Computed values

Measurements on unstrained AgInO2 (3-layer polytype, R-3m) find a smallest direct gap of 3.0 eV (powder, diffuse reflectance). r2SCAN0 predicts that AgInO2 [P63/mmc] (on the lattice of AgGaO2) has a computed direct band gap of 4.307 eV.
Experimentally, unstrained PbS (rocksalt, Fm-3m) has a smallest direct gap of 0.41 eV (300 K, direct). B3LYP gives galena (PbS) [Fm-3m] (+2.4% biaxial strain in the (001) plane) a computed direct band gap of 1.582 eV.
Measurements on TiO2 (I41/amd) find a smallest direct gap of 3.98 eV (anatase, experiment quoted from earlier work). PBE gives anatase titanium dioxide [No. 141] a computed direct band gap of 2.425 eV.
In the lab, SrO (NaCl structure, Fm-3m) at ambient pressure shows a smallest direct gap of 5.79 eV (2 K, at X). PBE gives rock-salt strontium oxide [No. 225] (pressure: 6 GPa) a computed direct band gap of 3.301 eV.
Experiment gives BN (hexagonal (h-BN), P63/mmc) a smallest direct gap of 6.45 eV (film, doped, 300 K, photocurrent excitation spectroscopy). PBE gives BN [F-43m] a computed direct band gap of 8.855 eV.
Experimentally, PbSe (rocksalt, Fm-3m) at ambient pressure has a smallest direct gap of 0.29 eV (300 K). HSE06 gives B1 lead selenide (pressure: 2 GPa) a computed direct band gap of 0.613 eV.
LDA (VWN) predicts that trigonal zinc silicon nitride [No. 156] (pressure: 1.5 GPa) has a computed direct band gap of 0.888 eV.
Measurements on K2PdC2 (P-3m1) find a smallest direct gap of 2.55 eV (powder, diffuse reflectance). SCAN predicts that trigonal K2PdC2 (potassium palladium carbide) [No. 164] has a computed direct band gap of 1.494 eV.